Computed values

lutetium oxide chloride [Pmmn, No. 59] by an optimally tuned hybrid with spin-orbit coupling → theoretical bandgap energy 8.51 eV
AgBe3S4 [P-4m2, No. 115] by r2SCAN+rVV10 → theoretical bandgap energy 0.00 eV
Na3AlS3 [C2] by DFT-HSE06 → theoretical bandgap energy 4.03 eV
FLuO3Se [P2_1/m, No. 11] by DFT-HSE06 → theoretical bandgap energy 5.38 eV
rock salt burnt lime [Fm-3m, No. 225] by DD-r2SCANH → theoretical bandgap energy 6.73 eV; vs measured: optical gap = 6.9 eV (at an unstated temperature)
calcium pernitride [I4/mmm, No. 139] by r2SCANh → theoretical bandgap energy 0.74 eV
ZnSO4 [I-4] by DFT-HSE06 → theoretical bandgap energy 6.66 eV
Ti(HF2)F2 [C2/m] by DFT-HSE06 → theoretical bandgap energy 2.05 eV
BiCdIO2 [Cmcm, No. 63] by G0W0 with spin-orbit coupling → theoretical bandgap energy 2.58 eV; vs measured: BiCdIO2 (alloy, I4/mmm): band gap = 2.52 eV (nanostructure, optical absorption edge)
beta-disodium disulfide by DFT-HSE06 → theoretical bandgap energy 2.37 eV
PbFCl-type CaBrF [P4/nmm] by DFT-HSE06 → theoretical bandgap energy 6.49 eV
Cs2NaBiI6 [I4/m] by DFT-HSE06 → theoretical bandgap energy 3.21 eV
chalcopyrite copper indium selenide [I-42d, No. 122] by HSEsol → theoretical bandgap energy 0.80 eV; vs measured: band gap = 1.03 eV
chromium(III) vanadate [Pnc2, No. 30] by DFT-r2SCAN → theoretical bandgap energy 0.47 eV; vs measured: CrVO4 (phase II): band gap = 2.6 eV
Y2ReIr3B4 [C2] by DFT-PBE → theoretical bandgap energy 0.00 eV
Cs2O3Pb [Cmcm, No. 63] by r2SCAN+rVV10 → theoretical bandgap energy 2.10 eV
Mg2Si2Sr [I4/mmm, No. 139] by DFT-HSE06 → theoretical bandgap energy 0.00 eV
Fe2O5P [C2/c, No. 15] by DFT-HSE06 → theoretical bandgap energy 0.00 eV
Li2NNi [P6/mmm, No. 191], spin-unpolarized by DFT-r2SCAN → theoretical bandgap energy 0.00 eV
InKMgSb2 [P3m1, No. 156] by DFT-HSE06 → theoretical bandgap energy 0.23 eV
Cu3Ge3Si5As9 [Pmm2] by DFT-r2SCAN → theoretical bandgap energy 0.00 eV
Cr2B5 [P-6m2] by DFT-PBE → theoretical bandgap energy 0.00 eV; vs measured: Cr2B5 (phase not stated): band gap = 0 eV (metallic, no gap)
BaO6Pb2Te [C2/m, No. 12] by r2SCANh → theoretical bandgap energy 3.20 eV
LaLuN2 [R-3m, No. 166] by DFT-HSE06 → theoretical bandgap energy 0.93 eV